PBE0@PBE run on hexagonal BN (boron nitride) (space group P63/mmc), +2% (0001) biaxial strain, out-of-plane dimension fixed finished: theoretical band gap = 5.4 eV [experiment: unstrained BN (hexagonal, P63/mmc): band gap = 6.4 eV (approximate)]
PBE0@PBE run on monoclinic HfSe2 (hafnium(IV) selenide) (space group P21/c) finished: theoretical band gap = 2.0 eV [experiment: HfSe2 (P-3m1): band gap = 1.1 eV]
HSE06@PBE run on tetragonal PbAl2HfO6 (space group P4/mmm) finished: theoretical band gap = 3.5 eV
PBE+D4 run on anti-Ruddlesden-Popper Ca4Sb2O (space group I4/mmm), -2% (001) biaxial strain finished: theoretical band gap = 0.8 eV
r2SCAN+D4 run on Mg14AlSb (space group P-6m2) finished: theoretical band gap = 0.0 eV
DFT (PBEsol) run on hexagonal YSc (space group P-6m2), -1.2% (0001) biaxial strain finished: theoretical band gap = 0.0 eV
HSE06@PBE run on wurtzite aluminium nitride, +3.6% (0001) biaxial strain finished: theoretical band gap = 4.8 eV [experiment: unstrained AlN (wurtzite, P63mc): band gap = 6.2 eV (300 K, direct)]
DFT (PBE) run on trigonal MgZnSSe (space group P3m1) finished: theoretical band gap = 1.8 eV
HSEsol run on orthorhombic ZrSiO4 (zirconium(IV) silicate) (space group Cmmm), fixed GeSiO4 cell finished: theoretical band gap = 3.0 eV [experiment: unstrained ZrSiO4 (body-centred tetragonal, I41/amd): band gap = 6.5 eV (approximate)]
GW (G0W0 from PBE) run on BaTiO3 (space group Amm2) finished: theoretical band gap = 3.7 eV [experiment: BaTiO3 (perovskite, P4mm): band gap = 3.3 eV (approximate)]
r2SCAN+rVV10 run on LiNbO3 (space group P21/c), -2.25% uniaxial strain along [100] finished: theoretical band gap = 3.8 eV [experiment: unstrained LiNbO3 (R3c): band gap = 3.76 eV (powder, diffuse reflectance)]
r2SCAN+rVV10 run on Sr3ZrTi2O9 (space group P4/mmm) finished: theoretical band gap = 2.2 eV
TPSS run on ZrTi3Si4 (space group Pmmm) finished: theoretical band gap = 0.0 eV
DFT (PBEsol) run on ZrSSe, sheet finished: theoretical band gap = 0.6 eV
BLYP run on cubic FeCoZnSi (space group F-43m), 9 GPa finished: theoretical band gap = 0.0 eV
r2SCAN+rVV10 run on tetragonal SnCd3Se2Te2 (space group P4mm) finished: theoretical band gap = 0.0 eV